Calculated properties

At the DFT-PBEsol level, delta-AuSn (-2% biaxial strain parallel to (0001)) shows a volume of 21.9 Å³/atom. In the lab, unstrained AuSn (P63/mmc) shows a volume of 22.35 Å³/atom (diffraction). According to HSE06+D3(BJ), Ag4Ga4Se7Te (P3m1) has a calculated band gap of 0.00 eV. At the optB88-vdW level, Pt2Cu2Zn (R-3m) shows a calculated band gap of 0.00 eV. At the DFT-PBEsol level, orthorhombic RuCo₂NiIrAl₅ (Amm2) shows a density of states within about 0.2 eV of the Fermi level of 0.388 states/eV per atom, a spin polarisation near the Fermi level of 4.91 % and a largest spin moment on one atom of 0.079 μB. At the MACE-MPA-0 (machine-learned potential) level, RhCu2 (Cmcm) (remark: without LO-TO splitting) shows a top optical phonon of 219 cm-1. According to DFT-r2SCAN, tetragonal Co₇Ni (I4/mmm) has a density of 8.954 g/cm³, a mean distance to the nearest neighbour of 2.409 Å, a lattice constant a of 3.970 Å, a lattice constant c of 11.09 Å and a mean distance from the Ni site to its 14 nearest neighbours of 2.585 Å. According to DFT-PBEsol, RuCuAl3 (I4mm) (+4.5% shear strain between [110] and [001]) has a density of states within about 0.2 eV of the Fermi level of 0.272 states/eV per atom, an energy relative to the unstrained cell of 9.074 meV/atom and a shear stress of 4.818 GPa. At the DFT-PBEsol level, Mn2Pd4SiGe (Amm2) (spins alternating (010) planes) shows a calculated band gap of 0.00 eV. At the DFT-HSE06 level, Ta3NbO10 (Cm) (-0.8% biaxial strain in the (001) plane) shows a longest distance from O to its first shell of neighbours of 2.212 Å and a strain normal to the (001) plane of 0.526 %. According to PBEsol+DMFT, Rh2CoPtAl4 (R-3m) (-2% biaxial strain in the (0001) plane) has a calculated band gap of 0.00 eV. According to HSE06+D3(BJ), triclinic C₈H₉N₃O₂S₂ (P-1) has an energy of formation of -0.17 eV/atom. At the DFT-PBEsol level, orthorhombic cupric oxide (Cmce) (uniaxial strain ε = +1% along [100]) shows a volume of 10.1 Å³/atom. Experiment gives unstrained CuO (C2/c) a volume of 10.13 Å³/atom (diffraction). According to HSE12, tetragonal HfTiNbPb (P4mm) has a lowest optical phonon at the zone centre (negative if imaginary) of 100.2 cm⁻¹. According to DFT-PBEsol, cubic MgTaCo₂ (Fm-3m) (constrained to the MgTaIr₂ lattice) has a reflectance at 589 nm of 55.18 %, a refractive index at 589 nm of 3.826, an extinction coefficient at 589 nm of 3.294, a refractive index at 193 nm of 1.384 and an extinction coefficient at 193 nm of 1.955. According to HISS, orthorhombic molybdenum diphosphide (Cmc2₁) (9 GPa) has a volume of 13.7 Å³/atom. According to DFT (LDA), TiSe2 (R-3m) (at 4 GPa) has a density of states within about 0.2 eV of the Fermi level of 0.349 states/eV per atom and a mean Fermi velocity of 4.261 10⁵ m/s. According to EAM (force field), monoclinic FePt₃Pd₃ (Cm) (remark: without LO-TO splitting) has a top optical phonon of 224 cm-1. At the DFT-r2SCAN level, monoclinic Ba₂SbSiAs (P2₁/m) shows a mean distance from the Si site to its 3 nearest neighbours of 2.606 Å. According to DFT-HSE06, monoclinic HfVO₄ (C2/m) (+0.8% biaxial strain parallel to (001)) has a longest distance from V to its first shell of neighbours of 1.662 Å and a strain normal to the (001) plane of -0.469 %. According to DFT-r2SCAN, LiHg2AlSe4 (I-42m) has a mean electron mass of 0.13 m_e. At the DFT-r2SCAN level, orthorhombic La₂AsSe (Pmmn) shows a density of states within about 0.4 eV of the Fermi level of 0.420 states/eV per atom. At the GLLB-SC level, In2S3 (R-3c) shows a hole mass (harmonic mean over directions) of 0.767 m_e. At the evGW0@r2SCAN level, monoclinic CsAlS₂ (C2/c) (uniaxial strain ε = -0.75% along [010]) shows a calculated smallest direct gap of 5.654 eV. At the DFT-r2SCAN level, monoclinic SrAuSe₂ (C2/m) (remark: doubtful: the cells may differ in a second way, such as a distortion that only some of them made, so their differences needn't come from the stated change) shows a volume of 27.4 Å³/atom.